[DFT (r2SCAN)] Rh3Ni2La (P6/mmm, hexagonal): formation energy from the elements = -0.4 eV per atom
[linear response in r2SCAN] Li10BaMg2 (Fmmm): λ_ep = 0.39
[r2SCAN+rVV10] Bi4Au4Cs (P4_2/nmc, tetragonal): net spin moment = 0.0 Bohr magnetons per atom
[Boltzmann equation in r2SCAN, with Hg's mass set to 112.4] HgCu2GeTe2S2 (C2, monoclinic), temperature: 300, mass of: Hg, mass: 112.4 (remark: without scattering by electrons): average lattice thermal conductivity at 300 K (BTE, r2SCAN) with the atomic mass of one element changed = 2.05 W/(m·K), lattice thermal conductivity along the most conductive direction at 300 K (BTE, r2SCAN, atomic mass of one element changed) = 2.26 W/(m·K), κ_lat along the lowest-conductivity axis (T = 300 K, BTE, r²SCAN, mass of one atomic species changed) = 1.79 W/(m·K), κ_lat anisotropy ratio (max/min) at 300 K from the r2SCAN phonon BTE with mass substitution on a single element = 1.26, r2SCAN BTE isotope-pure κ_ph at T = 300 K, averaged over directions, with one element assigned a different mass = 2.06 W/(m·K), κ_L along a at 300 K (BTE, r2SCAN, one element's mass modified) = 2.00 W/(m·K)
[r2SCAN+U] V4Mn3Cs3O16 (P-1, triclinic): formation energy from the elements = -2.3 eV per atom
[DFT (r2SCAN)] calcite-type CdCO3: cell volume per atom = 12 Å3/atom [experiment: volume = 11.39 Å³/atom (diffraction)]
[r2SCANh, of the electrons alone, at long wavelengths] ZnCu2GeSe2S2 (Pmn2_1, orthorhombic): n_max − n_min = 0.055, n = 2.730
[Meep, on r2SCAN+rVV10] HgY3Te2 (Immm, orthorhombic): wire grid polarizer contrast ratio at 365 nm = 20.1 dB, TM transmittance of the wire-grid polarizer at 365 nm = 66 %